Compound; Space group; Case; Functional; Remark; ω_max(Γ) [cm⁻¹]; lab value
wurtzite AlAs; P63mc; +3% biaxial strain in the (0001) plane; revPBE+D3(BJ); without LO-TO splitting; 363; unstrained AlAs (zinc blende, F-43m): highest zone-centre phonon 363 cm⁻¹ (Raman)
Li2 Mn1 N2; P-3m1; +1.5% uniaxial strain parallel to [1-100]; PBEsol; without LO-TO splitting; 668; -
As2 Ga3 Sb1; I-4m2; -; AM05; without LO-TO splitting; 247; -
SrBaZr2O6; Pmm2; -; MACE-MPA-0 (machine-learned potential); without LO-TO splitting; 746; -
B8N6PAs; Pmm2; -; PBE+D3(BJ); without LO-TO splitting; 1576; -
B1 P1; P6_3/mmc; -; rVV10; without LO-TO splitting; 953; B1 P1 (zinc blende, F-43m): highest zone-centre phonon 794 cm⁻¹ (300 K, Raman scattering)
AlLa; Pm-3m; -; PET-OMat-S (machine-learned potential); without LO-TO splitting; 184; -
Ir2 Si1; P6_3/mmc; -; PBEsol; without LO-TO splitting; 366; -